Simulation summary

Within rev-vdW-DF2, Mo₃S₃Se₂Te (#8) is found to have a volume of 20.0 Å³/atom. C₄H₄GaI₃N₂ (#2) ((001) biaxial strain, ε = +0.8%) was studied in HSE12s+SOC, where its calculated band gap equals 3.20 eV. In the lab, Pd3SmB (Pm-3m) shows a = 4.156 Å (diffraction). Pd₃SmB (#221) was studied in PBEsol, where its density equals 10.04 g/cm³, its mean distance to the nearest neighbour equals 2.327 Å, its lattice constant a equals 4.299 Å and its mean distance from the Pd site to its 2 nearest neighbours equals 2.149 Å. Within HSE06, Ga₂CuTa (#123) is found to have a calculated band gap of 0.00 eV. Within GW (G0W0@r2SCAN), zinc hexafluorotitanate (#225) (12 GPa) is found to have a calculated band gap of 8.52 eV. SnZnTi₆ (#123) ((001) biaxial strain, ε = -1.5%) was studied in r2SCAN, where its volume equals 16.7 Å³/atom. InAg₇ (#225) was studied in vdW-DF-C09, where its calculated band gap equals 0.00 eV. VZrHf₂N₄ (#47) (9 GPa) was studied in PBEsol+DMFT, where its largest lasting moment of a d shell in the paramagnet equals 2.056 μB and its largest instantaneous moment of a d shell equals 2.478 μB.